First-principles data

Q: What does r2SCAN+rVV10 give for TlIn5S6 [P21/m]?
A: The calculated electronic band gap is 1.25 eV.

Task: estimate the r2SCAN result for GaSi3C3N [Pm].
Answer: calculated electronic band gap 3.04 eV

Q: What does r2SCAN give for rhombohedral Ti-Mo compound Ti2Mo3 [R-3m, no. 166]?
A: The calculated electronic band gap is 0.00 eV.

Q: What does r2SCAN+rVV10 give for monoclinic LaNb7O12 (lanthanum niobium oxide) [P21/c, no. 14]?
A: The calculated electronic band gap is 0.61 eV.

Task: estimate the r2SCAN result for Ta6GaC4 [Cmcm].
Answer: calculated electronic band gap 0.00 eV

Task: estimate the r2SCAN result for monoclinic Sc2Zr3N4 (scandium zirconium nitride) [C2/m, no. 12].
Answer: calculated electronic band gap 0.00 eV

Q: What does r2SCAN give for tetragonal TlICl4 [I4/mcm, no. 140]?
A: The calculated electronic band gap is 1.88 eV.

Q: What does B3LYP give for Cu2SiSeS2 [Imm2]?
A: The calculated electronic band gap is 1.58 eV.

Task: estimate the an optimally tuned hybrid with spin-orbit coupling result for rhombohedral Cd2GeI6 [R-3m, no. 166].
Answer: calculated electronic band gap 3.07 eV

Q: What does G0W0 with spin-orbit coupling give for tetragonal LiAlTe2 (lithium aluminum telluride) [I-42d, no. 122]?
A: The calculated electronic band gap is 3.53 eV.

Experimentally, SrSb2O6 (P-31m) has a band gap of 5.0 eV (powder, optical).
Q: What does HSE06 give for PbSb2O6-type strontium metaantimonate [P-31m, no. 162]?
A: The calculated electronic band gap is 4.88 eV.

Task: estimate the HSE06 result for rhombohedral K2Sn(BO3)2 [R-3m, no. 166].
Answer: calculated electronic band gap 4.31 eV